formula  space group  system  theory  remark  result  measured
NbWSSe3  P3m1  at 4 GPa  HISS  -  calculated band gap Eg 0.00 eV  -
Cu₂MgTa  P4/mmm, #123  -  mBEEF  -  volume per atom 14.7 Å³ per atom  -
Br₃Mg₃P  Pm, #6  -  PBEsol+D3(BJ)  -  electron effective mass 0.27 m₀  -
AsCsK₂O₄  I4̄2m, #121  -  PBEsol  -  lowest zone-center optical phonon frequency (negative if imaginary) 38.99 cm-1; ε∞ (isotropic average) 2.721; n∞ (orientational average) 1.650; Δn (ne − no) 0.000  -
Li₂PbS₂Se₂Sn  C2, #5  -  PBEsol  -  electron effective mass 0.41 m₀  -
VRhZn  P4/nmm  -  PET-MAD-S 1.6 (machine-learned potential)  -  volume per atom 13.5 Å³ per atom  -
Hg4SSeTe2  P-42m  -  r²SCAN  -  heat of formation -0.20 eV/atom  -
CoGeNiSi₃  R3m, #160  uniaxial [0001] strain of +1.6%, laterally clamped  r²SCAN  without LO-TO splitting  highest Γ-point phonon frequency 365 cm-1  -
Cu₂InLaO₄  P3̄m1, #164  (0001)-plane biaxial strain: +1.5%  HSE06  -  calculated band gap Eg 1.51 eV  -
Ca3Hf2ZrBi6  C2/m  -  LDA  doubtful: it includes the strain energy of another functional's geometry  heat of formation -0.54 eV/atom  -
rock-salt CdSe  -  (001)-plane biaxial strain: +2%  optB86b-vdW  -  density of states within about 0.2 eV of the Fermi energy 0.321 states/eV per atom; mean Fermi speed 3.881 10⁵ m/s; E(ε) − E(0) 6.290 meV atom⁻¹; average in-plane stress (tensile positive) 2.311 GPa  -
ordered In₀.₂₅Al₀.₇₅As  Pmm2, #25  -  r²SCAN  without LO-TO splitting  highest Γ-point phonon frequency 378 cm-1  -
C₂N₂TaW₃  P3m1, #156  -  PBEsol  -  electron-phonon resistivity at 300 K 48.5 μΩ·cm  -
LaMg₂Zn₂  I4/mmm, #139  (110)-plane biaxial strain: -1%  HISS+SOC  -  calculated band gap Eg 0.00 eV  -
Au₂Cu₃  I4/mmm, #139  at p = 6 GPa  PBEsol  -  lowest zone-center optical phonon frequency (negative if imaginary) 89.63 cm-1  -
La4Ga2Si5Ge  C2  -  r²SCAN  -  density of states within about 0.4 eV of the Fermi energy 0.383 states/eV per atom; highest zone-center phonon frequency of the computed cell 417.8 cm-1; enthalpy of mixing ΔH_mix from the Imm2 end members La₂GaSi₃ and La₂GaGe₃ 0.230 meV atom⁻¹  -
HfTe  P6̄m2, #187  at p = 2 GPa  WC  -  density of states within about 0.2 eV of the Fermi energy 0.128 states/eV per atom  -
Ti4Ga3  P6/mmm  -  PBEsol  -  single-crystal elastic constant C33 255.4 GPa; single-crystal elastic constant C44 99.89 GPa; VRH Poisson's ratio 0.188; longitudinal sound velocity vl (polycrystalline) 6.560 km/s; S-wave velocity of the polycrystalline material 4.065 km/s; Debye temperature from elastic constants 538.0 K  -
CuLiO₄Sc₂  R3̄m, #166  m/n superlattice, m = 2, n = 2  r²SCAN  -  heat of formation -2.87 eV/atom  -
Ag₂MgSe₄Sn  P4̄2m, #111  -  PBEsol  without LO-TO splitting  highest Γ-point phonon frequency 281 cm-1  -
Al₂IrPt  Fm3̄m, #225  -  optB88-vdW  -  volume per atom 14.5 Å³ per atom  -
Ag₂BaSSeSiTe₂  Cm, #8  -  HLE16  -  direction-averaged hole mass mh (harmonic mean) 0.663 m₀  -
S₄Se₂SnW₂  P3m1, #156  -  r²SCAN  -  density of states within about 0.2 eV of the Fermi energy 0.171 states/eV per atom  -
HfPt₃Sn₃Zr₂  Amm2, #38  using the HfZr₂Pt₃Zn₃ cell parameters  PBEsol  without LO-TO splitting  highest Γ-point phonon frequency 254 cm-1  -
HfO₈PbSr₄  P2/m, #10  -  r²SCAN  -  volume per atom 15.2 Å³ per atom  -
Cs2AcLaSe2S2  P2/m  -  PET-MAD-S 1.6 (machine-learned potential)  -  G_VRH 21.19 GPa; E_Hill 52.59 GPa; highest zone-center phonon frequency of the computed cell 218.5 cm-1; enthalpy of mixing ΔH_mix from the P2/m end members Cs₂AcLaS₄ and Cs₂AcLaSe₄ 14.59 meV atom⁻¹; VRH Poisson's ratio 0.241; longitudinal sound velocity vl (polycrystalline) 3.518 km/s  -
Cd2HgZnTe2SeS  Pmm2  -  PBEsol  -  G_VRH 16.56 GPa; E_Hill 44.69 GPa; highest zone-center phonon frequency of the computed cell 255.1 cm-1; enthalpy of mixing ΔH_mix from the Pmm2 end members Cd₂HgZnSe₃S and Cd₂HgZnTe₃S 14.18 meV atom⁻¹; VRH Poisson's ratio 0.349; longitudinal sound velocity vl (polycrystalline) 3.390 km/s  -
TaTi2SiC4  P3m1  -2.4% uniaxial strain along [0001]  r²SCAN  -  unit cell dimension a 3.309 angstrom; c-axis lattice parameter 10.62 angstrom; ρ 5.819 g/cc; mean nearest-neighbor separation 1.972 angstrom; shortest center-to-vertex distance in the Si coordination polyhedron 1.863 angstrom; longest Si bond length in the first coordination shell 2.001 angstrom  -
Fe₂Ti₃Zn  P4/mmm, #123  at p = 2.5 GPa  r²SCAN  -  volume per atom 13.3 Å³ per atom  -
LaNiGa5  P4/mmm  -  HSE06  -  compression modulus 79 GPa  -
Ag₂CsNaSe₂  P3̄m1, #164  -  SCAN  -  calculated smallest valence-to-conduction band gap at the same k-point 0.475 eV  -
Cr₂FeS₄  C2/m, #12  at p = 12 GPa  LDA  -  volume per atom 11.8 Å³ per atom  Cr2FeS4 (Fd-3m) at ambient pressure: volume 17.83 Å³/atom (diffraction)